Calculated properties

DFT (r2SCAN) gives Zn substituting for Au in β-Ti3Au (Pm-3n) (1 in 8) a unit-cell edge length a of 5.082 Å, a ⟨d⟩ from the doped site to its 12 NNs of 2.841 Å and a ΔV<sub>atom</sub>/V<sub>atom</sub> of -0.282 %.

DFT (PBE) predicts that Si<sub>Be</sub> in antifluorite Be<sub>2</sub>B (1/32 substitution) has a unit-cell edge length a of 4.587 Å, a ⟨d⟩ from the doped site to its 4 NNs of 2.001 Å and a ΔV<sub>atom</sub>/V<sub>atom</sub> of 1.084 %.

DFT (PBE) predicts that Hf2SnSiO8 (I-4m2) has a unit-cell edge length a of 6.771 Å and a lattice parameter c of 6.422 Å.

DFT (PBEsol) gives Mn<sub>Co</sub> in fcc Co (1/27 substitution) a unit-cell edge length a of 3.478 Å, a ⟨d⟩ from the doped site to its 12 NNs of 2.488 Å and a ΔV<sub>atom</sub>/V<sub>atom</sub> of 0.708 %.

DFT (PBEsol) gives P<sub>Si</sub> (site 3 of 4) in GeSi<sub>2</sub> (C2/m) (1/16 substitution) a unit-cell edge length a of 20.09 Å, a unit-cell parameter b of 3.903 Å, a lattice parameter c of 6.755 Å, a ⟨d⟩ from the doped site to its 4 NNs of 2.364 Å and a ΔV<sub>atom</sub>/V<sub>atom</sub> of -0.920 %.

DFT (r2SCAN) predicts that Cl<sub>C</sub> in B1 NbC (doped with 6.25% chlorine) has a unit-cell edge length a of 4.533 Å, a ⟨d⟩ from the doped site to its 6 NNs of 2.537 Å and a ΔV<sub>atom</sub>/V<sub>atom</sub> of 3.526 %.

DFT (PBEsol) predicts that In substituting for Si (site 1 of 3) in SnSi5C6 (R3) (10% In) has a unit-cell edge length a of 5.521 Å, a lattice parameter c of 15.88 Å, a ⟨d⟩ from the doped site to its 4 NNs of 2.151 Å and a ΔV<sub>atom</sub>/V<sub>atom</sub> of 3.970 %.

DFT (PBEsol) predicts that Ag<sub>3</sub>O<sub>4</sub> (P2<sub>1</sub>/c) has a unit-cell edge length a of 3.611 Å, a unit-cell parameter b of 9.169 Å and a lattice parameter c of 5.620 Å. As measured, Ag3O4 (P21/c) has a = 3.579, b = 9.208, c = 5.677 Å (X-ray diffraction, on the paper's own axes).

DFT (PBEsol) predicts that Ge<sub>Al</sub> in Cu<sub>2</sub>GaAlO<sub>4</sub> (P-3m1) (1/4 substitution) has a unit-cell edge length a of 2.933 Å, a lattice parameter c of 11.46 Å, a ⟨d⟩ from the doped site to its 6 NNs of 1.988 Å and a ΔV<sub>atom</sub>/V<sub>atom</sub> of 2.363 %.

DFT (r2SCAN) gives W2MoCrN4 (P-3m1) (remark: doubtful) a unit-cell edge length a of 2.834 Å and a lattice parameter c of 11.09 Å.

DFT (PBEsol) gives Cu3Sn (P63/mmc) a unit-cell edge length a of 5.489 Å, a lattice parameter c of 4.262 Å, a ρ<sub>calc</sub> of 9.238 g/cc, a ⟨d<sub>NN</sub>⟩ of 2.609 Å and a smallest interatomic separation of 2.573 Å. When Cu3Sn (orthorhombic Cu3Ti type, Pmmn) is measured, the density is 8.9 g/cm³.

DFT (PBEsol) predicts that Ti substituting for Hf (8-fold site) in Hf5GaSn3 (P63/mcm) (1 in 20) has a unit-cell edge length a of 8.525 Å, a lattice parameter c of 5.738 Å, a ⟨d⟩ from the doped site to its 8 NNs of 2.931 Å and a ΔV<sub>atom</sub>/V<sub>atom</sub> of -0.593 %.

r2SCAN+D3(BJ) predicts that Hf<sub>2</sub>ZrS<sub>2</sub>Se<sub>4</sub> (Cm) has a unit-cell edge length a of 13.79 Å, a unit-cell parameter b of 3.718 Å and a lattice parameter c of 8.861 Å.

DFT (PBEsol) gives NbP (P-6m2) (biaxially strained by +1.5% in the (0001) plane) a unit-cell edge length a of 3.340 Å and a lattice parameter c of 3.283 Å.

DFT (PBEsol) predicts that Au<sub>Mg</sub> in zinc blende MgSe (1/27 substitution) has a unit-cell edge length a of 5.935 Å, a ⟨d⟩ from the doped site to its 4 NNs of 2.582 Å and a ΔV<sub>atom</sub>/V<sub>atom</sub> of -0.087 %.

DFT (PBEsol) gives N substituting for O (site 2 of 3) in TiGe3O8 (C2/m) (4.17% N) a unit-cell edge length a of 8.972 Å, a unit-cell parameter b of 5.845 Å, a lattice parameter c of 4.483 Å, a ⟨d⟩ from the doped site to its 3 NNs of 1.944 Å and a ΔV<sub>atom</sub>/V<sub>atom</sub> of 0.583 %.